We ran OFR2 on rhombohedral BrCsI2 (R-3m, rhombohedral) (remark: doubtful) and found that its hole effective mass (harmonic mean over directions) is 1.575 mₑ. We ran r2SCAN on rhombohedral O3RbRu (R-3m, rhombohedral) and found that its formation energy is -1.3 eV/atom. Experimentally, Se (R-3) at ambient pressure has a volume of 27.51 Å³/atom (diffraction). When rhombohedral Se (R-3, rhombohedral) (at 8 GPa) is calculated with rVV10, the mean atomic volume is 22 A^3/atom. We ran PBEsol on Mg2Mn3O8 (P63mc) and found that its maximum local spin moment is 2.519 μ_B. When Al3PAs2 (P3m1) is calculated with PBEsol, the elastic stiffness coefficient c13 is 40.71 GPa, the elastic stiffness coefficient c33 is 149.3 GPa, the elastic stiffness coefficient c44 is 36.68 GPa, the VRH Poisson's ratio is 0.271, the theoretical Vickers hardness (Hv, empirical model) is 6.290 GPa and the longitudinal sound velocity vl (polycrystalline) is 6.348 km/s. We ran r2SCAN on tetragonal SSe2TeZn4 (I-42m, tetragonal) (remark: without LO-TO splitting) and found that its highest phonon wavenumber at q = 0 (without LO–TO splitting) is 292 cm⁻¹. When Ti5WAu2 (P-4m2) is calculated with PBEsol, the mean atomic volume is 16 A^3/atom. When rhombohedral BeCl6GeK2 (R3, rhombohedral) is calculated with DD-r2SCANH, the calculated band gap is 7.5 eV.